Simulation summary

GW (G0W0@PBE) run on CdZn3S3Se (R3m), -1.5% uniaxial strain along [0001] finished: calculated smallest direct gap = 2.377 eV
HSE06@PBE run on ordered AlP0.5As0.5 (P3m1), +2.4% equibiaxial strain in (0001) finished: calculated smallest direct gap = 2.217 eV
r²SCAN+D3(BJ) run on moschelite (HgI) (I4/mmm), +1.5% uniaxial deformation along [100] finished: calculated smallest direct gap = 2.190 eV
HSE06 hybrid DFT run on GeHf3O8 (Immm) finished: calculated smallest direct gap = 3.934 eV
DFT (PBE) run on ordered Ba0.5Sr0.5PbO3 (Imm2) finished: calculated smallest direct gap = 0.393 eV
r2SCAN meta-GGA run on Ga2In3AlN6 (Amm2) finished: calculated smallest direct gap = 1.715 eV
PBE0@PBE run on ferroelectric LiTaO3 (R3c), +1% equibiaxial strain in (0001), other strain components zero finished: calculated smallest direct gap = 6.226 eV; vs expt.: unstrained LiTaO3 (R3c): smallest direct gap = 4.9 eV (298 K)
DFT-LDA run on MgSn2O3 (P4mm) finished: calculated smallest direct gap = 1.648 eV
PBE0 run on ordered In0.75Ga0.25N (P-43m) finished: calculated smallest direct gap = 1.678 eV
SCAN run on LiSi2N3 (Cmc2_1) finished: calculated smallest direct gap = 6.238 eV
HSE06 hybrid DFT run on HgTe (P3_221), -0.5% equibiaxial strain in (0001) finished: calculated smallest direct gap = 1.272 eV; vs expt.: unstrained HgTe (zincblende, F-43m): band gap = 0.0 eV (298 K, zero-gap, direct)
HSE06 hybrid DFT run on AlPS4 (P-42c), +2.4% equibiaxial strain in (001), other strain components zero finished: calculated smallest direct gap = 3.994 eV
HSE06 hybrid DFT run on rutile TiO2 (P4_2/mnm), -1% equibiaxial strain in (001) finished: calculated smallest direct gap = 3.406 eV; vs expt.: unstrained TiO2 (rutile, P42/mnm): smallest direct gap = 3.2 eV
DFT (PBEsol) run on Ge2BiSb3Te8 (Cm) (remark: doubtful: the gap is so narrow that the bands may be crossed or inverted) finished: calculated smallest direct gap = 0.218 eV
HSE06 hybrid DFT run on ordered Sn0.5Ge0.5O (Pmn2_1) finished: calculated smallest direct gap = 2.756 eV
GW (G0W0@PBE) run on ZnSiN2 (P3m1), at 3 GPa finished: calculated smallest direct gap = 1.681 eV
HSE06 hybrid DFT run on CaTiO3 (P4mm) finished: calculated smallest direct gap = 4.469 eV; vs expt.: CaTiO3 (orthorhombic perovskite, Pnma): smallest direct gap = 3.5 eV (Gamma-Gamma, approximate)
DFT (PBE) run on ordered Cd0.8Hg0.2S (I-4m2), applied [100]–[001] shear of +1.5% finished: calculated smallest direct gap = 0.644 eV
HSE06@PBE run on 1T-HfS2 (P-3m1) finished: calculated smallest direct gap = 2.814 eV
DFT-LDA run on PtSSe, sheet finished: calculated smallest direct gap = 1.576 eV
revPBE run on GaAlInB5N8 (Pm) finished: calculated smallest direct gap = 2.598 eV
DFT (PBE) run on LiZn3SbO6 (R-3c) finished: calculated smallest direct gap = 1.150 eV
DFT (PBE) run on Y2ScTaO7 (Cmmm) finished: calculated smallest direct gap = 3.215 eV
PW91 run on antifluorite Mg2Ge (Fm-3m) finished: calculated smallest direct gap = 0.992 eV; vs expt.: smallest direct gap = 1.64 eV
HSE06@PBE run on h-BN (P63/mmc), started as P63/mmc finished: calculated smallest direct gap = 4.868 eV; vs expt.: BN (hexagonal (layered), P63/mmc): smallest direct gap = 6.42 eV (film, 300 K, photocurrent excitation spectroscopy)
HSE06@PBE run on Ta2O5 (I4/mmm) finished: calculated smallest direct gap = 3.456 eV; vs expt.: Ta2O5 (Amm2): band gap = 4.0 eV (powder, diffuse reflectance)
PBE0@PBE run on 2H-WTe2, +1.5% equibiaxial strain in (0001), other strain components zero finished: calculated smallest direct gap = 2.017 eV
rSCAN run on GaB2N3 (Imm2), -1.6% biaxial strain in the (001) plane finished: calculated smallest direct gap = 3.738 eV
HSE06@PBE run on ordered Sn0.25Ge0.75S0.25Se0.75 (Pm), +3.6% uniaxial deformation along [010] finished: calculated smallest direct gap = 1.247 eV
DFT (PBE) run on CaPbTi2O6 (P4mm), at a pressure of 10 GPa finished: calculated smallest direct gap = 2.654 eV
HSEsol run on Cu2InScO4 (P-3m1), with the lattice vectors of Cu2InAlO4 finished: calculated smallest direct gap = 3.439 eV
HSE06@PBE run on wurtzite AlSb (P63mc), +1.5% shear strain between [11-20] and [0001] finished: calculated smallest direct gap = 1.581 eV; vs expt.: unstrained AlSb (F-43m): smallest direct gap = 2.22 eV